{"compound": "Rb5PI2", "space_group": "P4/mmm", "system": "at 1 GPa", "method": "PBE0@PBE", "calculated min. direct gap [eV]": 2.289}
{"compound": "Mg5S2Se2Te", "space_group": "I-4m2, No. 119", "method": "DFT (PBE)", "mean atomic volume [Å^3/atom]": 27}
{"compound": "Na2Li2OSe", "space_group": "R3m, No. 160", "system": "with the lattice vectors of Na2Li2OTe", "method": "DFT (PBEsol)", "me* [m_e]": 0.29}
{"compound": "Ba2ZrSnO6", "space_group": "Fm-3m, No. 225", "system": "at p = 6 GPa", "method": "DFT (PBEsol)", "mean atomic volume [Å^3/atom]": 14}
{"compound": "Ca3VO4", "space_group": "Pm-3m, No. 221", "method": "DFT (PBEsol)", "a-axis lattice constant [Å]": 4.628, "mass per unit volume [g cm⁻³]": 3.940, "mean nearest-neighbour distance [Å]": 2.314}
{"compound": "face-centered cubic palladium", "method": "DFT (PBE)", "mean atomic volume [Å^3/atom]": 15, "experimental value": "volume = 14.71 Å³/atom (diffraction)"}
{"compound": "VW3CN3", "space_group": "P3m1, No. 156", "system": "applied [11-20]–[1-100] shear of +0.75%", "method": "DFT (PBEsol)", "mean nearest-neighbour distance [Å]": 2.143, "minimum first-shell distance around W [Å]": 2.143, "longest W–X distance (X = first-shell neighbor) [Å]": 2.192}
{"compound": "Al6MoO12", "space_group": "R-3, No. 148", "method": "DFT (LDA)", "remark": "doubtful", "reciprocal of the direction-averaged inverse hole effective mass [m_e]": 2.530}
{"compound": "NaTaO3 (sodium tantalate)", "space_group": "R3c, No. 161", "method": "DFT (PBE)", "Γ-point frequency of the computational cell's topmost phonon branch [1/cm]": 915.7}
{"compound": "RbLaPb2O6", "space_group": "P4/mmm, No. 123", "method": "revPBE", "remark": "doubtful", "DOS within ~0.2 eV of EF [states/eV per atom]": 0.057}
{"compound": "HfZrSi2O8", "space_group": "I-4m2, No. 119", "system": "(001) plane strained biaxially by -1.5%", "method": "DFT (LDA)", "remark": "without LO-TO splitting", "maximum zone-center phonon frequency (no LO-TO splitting) [1/cm]": 1049, "experimental value": "unstrained HfZrSi2O8 (alloy, I41/amd): highest zone-centre phonon = 1014 cm⁻¹ (Raman spectroscopy)"}
{"compound": "LiBaBi", "space_group": "P-6m2, No. 187", "method": "PW91", "me* [m_e]": 0.08}
{"compound": "Sn2SO", "system": "two-dimensional (2D) nanosheet, ε_biax = -1% in plane", "method": "DFT (PBEsol)", "remark": "doubtful", "E_vac − E_CBM [eV]": 3.7}
{"compound": "Y2Ga2AlInN6", "space_group": "P1", "system": "+1.5% uniaxial strain along [001], other dimensions held", "method": "HSE06@PBE", "calculated min. direct gap [eV]": 3.464}
{"compound": "FeNi2TeO6", "space_group": "R3, No. 146", "system": "ε_biax = +2% in the (0001) plane, all other strains zero", "method": "DFT (PBE)", "remark": "not the ground state", "mean nearest-neighbour distance [Å]": 2.044, "minimum first-shell distance around Fe [Å]": 2.014, "longest Fe–X distance (X = first-shell neighbor) [Å]": 2.228}
{"compound": "Mn3SnC", "space_group": "Pm-3m, No. 221", "method": "PW91", "DOS within ~0.2 eV of EF [states/eV per atom]": 0.797, "spin polarisation in the vicinity of the Fermi level [%]": -36.58, "largest atomic spin magnetic moment [μ_B]": 1.062, "experimental value": "ordered moment = 2.4 μB (cubic antiperovskite, powder, for Mn, neutron diffraction)"}
{"compound": "RbAlO2", "space_group": "Fd-3m", "system": "+1.6% biaxial strain in the (001) plane", "method": "DFT (PBEsol)", "calculated min. direct gap [eV]": 3.256}
{"compound": "Sn4S7Te", "space_group": "R3m, No. 160", "system": "(0001) plane strained biaxially by +2%", "method": "hybrid DFT (HSE06)", "calculated min. direct gap [eV]": 1.001}
{"compound": "CaPbTi2O6", "space_group": "P4mm, No. 99", "system": "+2.4% uniaxial strain parallel to [110]", "method": "DFT (PBEsol)", "remark": "doubtful", "me* [m_e]": 0.69}
{"compound": "TlCrS2O8", "space_group": "P321", "method": "PBE+U", "ΔHf [eV atom⁻¹]": -1.9}
{"compound": "PbSnSeTe", "space_group": "R3m, No. 160", "method": "GLLB-SC", "calculated energy gap [eV]": 0.4}
{"compound": "Mg2TiO4 (magnesium orthotitanate)", "space_group": "Fd-3m, No. 227", "system": "with the lattice vectors of Mg2SiO4", "method": "DFT (PBEsol)", "remark": "without LO-TO splitting", "maximum zone-center phonon frequency (no LO-TO splitting) [1/cm]": 864, "experimental value": "unstrained Mg2TiO4 (alloy, Fd-3m): highest zone-centre phonon = 728 cm⁻¹ (Raman spectroscopy)"}
{"compound": "Y2PF3", "space_group": "Cmmm, No. 65", "system": "at p = 6 GPa", "method": "PET-MAD-S 1.6 (machine-learned potential)", "remark": "without LO-TO splitting", "maximum zone-center phonon frequency (no LO-TO splitting) [1/cm]": 571}
{"compound": "Cu2TlTe2", "space_group": "I4/mmm, No. 139", "method": "SevenNet-0 (machine-learned potential)", "mean atomic volume [Å^3/atom]": 25}
{"compound": "rutile HfO2", "space_group": "P42/mnm", "method": "AM05", "mean atomic volume [Å^3/atom]": 12, "experimental value": "HfO2 (P21/c): volume = 11.53 Å³/atom (diffraction)"}
{"compound": "cubic barium titanate", "method": "DFT (PBEsol)", "lowest zone-center optical phonon frequency (negative if imaginary) [1/cm]": -197.5}
{"compound": "tetragonal PbTiO3", "space_group": "P4mm", "system": "+2% biaxial strain in the (001) plane", "method": "PET-OMat-S (machine-learned potential)", "strain energy [meV atom⁻¹]": 5.208, "average of the two in-plane principal stresses (tension taken as positive) [GPa]": 2.719}
{"compound": "NaLi2Bi3S6", "space_group": "C2/m, No. 12", "system": "ε_biax = +3% in the (010) plane, all other strains zero", "method": "DFT (PBE)", "calculated energy gap [eV]": 1.4}
{"compound": "A15 V3Pt", "space_group": "Pm-3n", "system": "+3% biaxial strain in the (110) plane, other dimensions held", "method": "MEAM (force field)", "strain energy [meV atom⁻¹]": 34.13, "average of the two in-plane principal stresses (tension taken as positive) [GPa]": 12.02}
{"compound": "ZrMo2TiSi4", "space_group": "Pmm2, No. 25", "method": "LAK", "remark": "doubtful: it includes the strain energy of another functional's geometry", "ΔHf [eV atom⁻¹]": -0.2}
{"compound": "MgZnO2", "space_group": "C2/m, No. 12", "method": "WC", "calculated energy gap [eV]": 2.1, "experimental value": "Mg0.5Zn0.5O (alloy): band gap = 4.5 eV (film)"}
{"compound": "1T-titanium ditelluride", "space_group": "P-3m1, No. 164", "system": "-1.2% uniaxial strain parallel to [1-100]", "method": "DFT (LDA)", "DOS within ~0.2 eV of EF [states/eV per atom]": 0.459, "Fermi-surface average of vF [10⁵ m/s]": 4.611, "strain energy [meV atom⁻¹]": 0.962, "uniaxial stress σ (positive in tension) [GPa]": -0.995}